* CuPt-ordered In2PAs [R3m]: HSE06 calculated smallest direct gap 0.885 eV
* PbO [P4/nmm, tetragonal], atomically thin sheet, 2 layers: HSE06@PBE calculated smallest direct gap 3.166 eV; vs observed: bulk PbO (P4/nmm): smallest direct gap 2.84 eV (300 K, optical absorption)
* MoWSe3Te [C2/m, monoclinic], atomically thin sheet, 1 layer: HSE06@PBE calculated smallest direct gap 1.849 eV
* Al2NP [P3m1, trigonal], (11-20)-oriented surface, 6.9 Å film: vdW-DF-C09 calculated smallest direct gap 1.593 eV
* Bi2Te3 [R-3m, rhombohedral]: LDA calculated smallest direct gap 0.236 eV; vs observed: smallest direct gap 0.18 eV
* Mg3P2 [P-3m1, trigonal], (11-20)-oriented surface, 12.4 Å film: optB88-vdW calculated smallest direct gap 0.922 eV; vs observed: bulk Mg3P2 (Ia-3): band gap 1.6 eV (approximate value)
* zinc-blende InP: HSE06@PBE calculated smallest direct gap 1.076 eV; vs observed: band gap 1.35 eV (cubic (-43m))
* ZnHgSeTe [P3m1, trigonal], (11-20)-oriented surface, 8.6 Å film: PBEsol calculated smallest direct gap 1.099 eV
* Al3N2As, (100)-oriented film, about 10 Å thick (on the ordered crystal's own axes), with Sb for the outermost As: PBE+D4 calculated smallest direct gap 1.382 eV
* Cd3MgS2Te2 [R3m, rhombohedral], (11-20)-oriented surface, 10.8 Å film: PBEsol calculated smallest direct gap 1.296 eV
* monoclinic KO3Cl, (010)-oriented surface, 11.2 Å film: PBE+D3 calculated smallest direct gap 4.728 eV; vs observed: bulk KO3Cl (P21/m): band gap 8.0 eV (reflection and photoemission yield spectra)
* ZnSnSb2, (110) film, about 9 Å thick, with P for the outermost Sb: PBEsol calculated smallest direct gap 0.462 eV
* ordered Ge0.5Si0.5O2 [P2_1/c, monoclinic], (010)-oriented surface, 4.3 Å film: PBEsol calculated smallest direct gap 3.228 eV
* SnGe2SeTe2 [P3m1], (11-20) surface, 4.2 Å film: HSE06 calculated smallest direct gap 1.439 eV
* rutile GeO2 [P4_2/mnm, tetragonal], (100)-oriented surface, 11.2 Å film: LAK calculated smallest direct gap 2.655 eV; vs observed: bulk GeO2 (rutile, P42/mnm): band gap 4.68 eV (10 K, optical absorption)
* α-cristobalite SiO2 [P4_12_12, tetragonal], (100)-oriented surface, 7.6 Å film: r²SCAN calculated smallest direct gap 6.366 eV; vs observed: bulk SiO2 (P42/mnm): optical gap 8.75 eV (single crystal, 290 K, optical absorption threshold)